| crystal | space group | system | method | remark | result | lab value |
|---|---|---|---|---|---|---|
| ScVAs₂ | R3̄m, No. 166 | +0.8% (0001) biaxial strain | DFT (PBE) | - | net magnetic moment μ 0.44 μB/atom | - |
| InAuS₃ | Cc, No. 9 | (001) in-plane biaxial strain of +1.5%, no out-of-plane cell relaxation | DFT (PBEsol) | - | nearest-neighbor distance averaged over all atoms 2.399 Å; shortest S–X distance (X in the first shell) 2.344 Å; longest S bond length in the first coordination shell 2.654 Å | - |
| Hf₂Se₃Te | Cm, No. 8 | P3m1 site ordering | MACE-MPA-0+D3(BJ) (machine-learned potential) | - | V/N 25.2 A^3/atom | - |
| thallium cadmium chloride | Pm3̄m, No. 221 | - | r2SCAN+rVV10 | - | V/N 27.4 A^3/atom | TlCdCl3 (Pnma): volume 26.44 Å³/atom (diffraction) |
| Sr₂TiSnO₆ | Fm3̄m, No. 225 | under uniaxial strain of +3% in the [110] direction, other dimensions fixed | DFT (PBE) | doubtful | average electron effective mass 1.03 m₀ | - |
| K₂CuBiI₆ | Fm3̄m, No. 225 | - | revPBE | - | calculated band-gap energy 0.34 eV | - |
| SnSSe | P3m1 | - | SevenNet-0+D3(BJ) (machine-learned potential) | - | V/N 23.6 A^3/atom | - |
| InGa₄N₃Sb₂ | Cm, No. 8 | - | SevenNet-0 (machine-learned potential) | - | lowest zone-center optical phonon frequency (negative if imaginary) 31.66 1/cm | - |
| SrCaFe₂O₆ | P4/mmm, No. 123 | - | DFT (PBEsol) | - | net magnetic moment μ 0.70 μB/atom | - |
| ruthenium | - | +1% (0001) biaxial strain | DFT (PBEsol) | - | average DOS within approximately ±0.2 eV of the Fermi level 0.778 states/eV per atom; mean Fermi velocity ⟨vF⟩ 6.878 10⁵ m/s; E_strained − E_unstrained 5.019 meV per atom; mean in-plane stress σ∥ (positive = tensile) 6.652 GPa | - |
| SrSnTi₂O₆ | Amm2, No. 38 | - | MACE-MPA-0 (machine-learned potential) | - | lowest zone-center optical phonon frequency (negative if imaginary) -59.52 1/cm | - |
| Ga₂AlP₂As | P3m1, No. 156 | - | DFT (PBEsol) | doubtful | average electron effective mass 0.37 m₀ | - |